r2SCAN meta-GGA run on Ag11F72NaV12 (space group C2/m) finished: average volume per atom = 14.6 Å3/atom
r2SCAN+rVV10 run on GeSe4Sr2 (space group P2_1/m) finished: average volume per atom = 28.1 Å3/atom [experiment: GeSe4Sr2 (Ama2): volume = 28.70 Å³/atom (diffraction)]